First-principles data

Within optB88-vdW, titanium(IV) oxide-II [Pbcn] (+1.6% uniaxial strain along [001]) is found to have a mean atomic volume of 10.5 Å³/atom. Measurements on unstrained TiO2 (P42/mnm) find a volume of 10.39 Å³/atom (diffraction).